First-principles data

formula & space group & functional & cell volume per atom [Å^3/atom] & experiment \\
\hline
Na-ordered P2-NaCo2O4 & Pmmn & r2SCAN+U & 10.8 & - \\
Mo$_{2}$InScO$_{8}$ & No. 164 & r2SCAN+U & 17.8 & - \\
Nb$_{5}$Si$_{2}$As & No. 140 & r2SCAN meta-GGA & 16.2 & - \\
DyRu2Ge2 & I4/mmm & r2SCAN meta-GGA & 17.6 & - \\
C18H14N4OS & P21 & r2SCAN+rVV10 & 9.8 & - \\
CrMoSi$_{4}$ & No. 123 & r2SCAN meta-GGA & 12.5 & - \\
NiLaAs$_{2}$ & No. 119 & r2SCAN meta-GGA & 20.5 & - \\
Ag2VCl6 & P21/c & r2SCAN+U+rVV10 & 21.4 & - \\
Sn$_{3}$Y$_{5}$ & No. 140 & r2SCAN meta-GGA & 28.3 & Sn3Y5 (P63/mcm): volume = 28.03 Å³/atom (diffraction) \\
ScNb2Ru5B2 & Cmmm & r2SCAN meta-GGA & 13.4 & - \\
Ga$_{2}$K$_{2}$As$_{2}$O$_{7}$ & No. 164 & r2SCAN meta-GGA & 17.3 & - \\
Ir$_{2}$RhMg$_{5}$ & No. 55 & r2SCAN meta-GGA & 15.8 & - \\
Y$_{2}$Te & No. 62 & r2SCAN+rVV10 & 28.8 & - \\
Ga$_{3}$Zn$_{4}$Ca & No. 123 & r2SCAN meta-GGA & 18.2 & - \\
GaHfSc$_{2}$C & No. 123 & r2SCAN meta-GGA & 17.5 & - \\
CdRaF$_{4}$ & No. 36 & r2SCAN meta-GGA & 17.8 & - \\
Zr$_{3}$Hf$_{3}$Sc & No. 176 & r2SCAN meta-GGA & 23.0 & - \\
ZnNi$_{4}$La & No. 216 & r2SCAN meta-GGA & 14.3 & - \\
PuGeON & No. 59 & r2SCAN meta-GGA & 15.3 & - \\
Pt$_{4}$PdNi$_{7}$ & No. 2 & r2SCAN meta-GGA & 12.8 & - \\
Hf$_{2}$Ba$_{5}$N$_{6}$ & No. 2 & r2SCAN meta-GGA & 21.6 & - \\
Pd$_{3}$Sr$_{2}$Sb$_{2}$As & No. 71 & r2SCAN meta-GGA & 23.7 & - \\
AgCuCdSiSe4 & I-4 & r2SCAN meta-GGA & 23.9 & - \\
Co$_{2}$NdB$_{2}$ & No. 14 & r2SCAN meta-GGA & 12.5 & Co2NdB2 (P-1): volume = 12.69 Å³/atom (300 K, diffraction) \\